We ran r²SCAN on Cd2Hg2STe3 [P3m1] and found that its mean atomic volume is 32.9 Å3/atom.

We ran HSE on MgTaVO6 [Cm] and found that its mean atomic volume is 11.7 Å3/atom.

When Ac2 H4 S1 [R-3m] is calculated with HSE, the mean atomic volume is 16.4 Å3/atom.

When As2 Pb1 Sb2 Sn1 Zn2 [Ama2] is calculated with PET-OMAD-S (machine-learned potential), the mean atomic volume is 28.5 Å3/atom.

We ran MEAM (force field) on TiCo7 [P-6m2] (+0.75% biaxial strain in the (0001) plane) and found that its mean atomic volume is 11.5 Å3/atom.

When Cs2SiF6 [Fm-3m] (+1% biaxial strain in the (111) plane) is calculated with HSE, the mean atomic volume is 20.5 Å3/atom. In experiments on unstrained Cs2SiF6 (Fm-3m), the volume is 19.52 Å³/atom (diffraction).

When Al4 Ba2 Ga3 Ge1 [P-4m2] is calculated with r²SCAN+SOC, the mean atomic volume is 22.7 Å3/atom.

When Sn1 Ti3 [Pm-3m] is calculated with HSE12s, the mean atomic volume is 17.8 Å3/atom.

We ran GGA-PBEsol on Mn1 O6 Re1 Sr2 [Fm-3m] (remark: doubtful) and found that its mean atomic volume is 11.8 Å3/atom.

We ran GGA-PBEsol on Al1 La2 Si1 [Amm2] (-1.5% biaxial strain in the (010) plane) and found that its mean atomic volume is 25.8 Å3/atom.

When Hg1 Mg3 Te8 Zn4 [P3m1] is calculated with HSE, the mean atomic volume is 31.5 Å3/atom.

When V4N [Pm-3m] (-0.5% biaxial strain in the (110) plane) is calculated with MACE-MPA-0 (machine-learned potential), the mean atomic volume is 12.3 Å3/atom.

When LaNiNb2O7F [P4/mmm] is calculated with r²SCAN, the mean atomic volume is 14.4 Å3/atom.

We ran rVV10 on C6H8Al2O4 [P-1] (at 6 GPa) and found that its mean atomic volume is 8.2 Å3/atom.

When Nb1 O2 P1 Sr1 [P4/mmm] is calculated with MACE-MPA-0 (machine-learned potential), the mean atomic volume is 17.1 Å3/atom.

We ran HSE06+D3(BJ) on C18H10Cl2N2O4 [P21/c] (at 6 GPa) and found that its mean atomic volume is 8.3 Å3/atom. As measured, C18H10Cl2N2O4 (P21/c) at ambient pressure has a volume of 10.73 Å³/atom (305 K, diffraction).

When HfTaCoSi2 [I-4m2] is calculated with GGA-PBEsol, the mean atomic volume is 15.3 Å3/atom.

When Ba2 K1 O6 Pt1 [P4/mmm] is calculated with SevenNet-0 (machine-learned potential), the mean atomic volume is 16.0 Å3/atom.

When S1 Ti1 [P-6m2] (+1.6% biaxial strain in the (11-20) plane) is calculated with r²SCAN, the mean atomic volume is 15.2 Å3/atom. When unstrained S1 Ti1 (R-3m) is measured, the volume is 14.86 Å³/atom (diffraction).

When Ni3S4 [Fd-3m] (at 8 GPa) is calculated with MACE-MPA-0 (machine-learned potential), the mean atomic volume is 14.3 Å3/atom. When Ni3S4 (Fd-3m) at ambient pressure is measured, the volume is 16.05 Å³/atom (diffraction).

When CaMn2Sb2 [P-3m1] (+2% biaxial strain in the (0001) plane) is calculated with PET-OMat-S (machine-learned potential) (remark: not the ground state; doubtful: it relaxed to a cell whose proportions differ from the given one's by over 8%), the mean atomic volume is 27.3 Å3/atom.

When Al5 Co2 Cu1 Ni2 [Amm2] is calculated with GGA-PBEsol, the mean atomic volume is 11.7 Å3/atom.

When In3 Ir1 Sc1 Sn2 Y2 [Amm2] is calculated with r²SCAN, the mean atomic volume is 23.5 Å3/atom.

We ran r²SCAN on Al1 Ga6 P1 Sb6 [Imm2] (-3% biaxial strain in the (001) plane) and found that its mean atomic volume is 26.5 Å3/atom.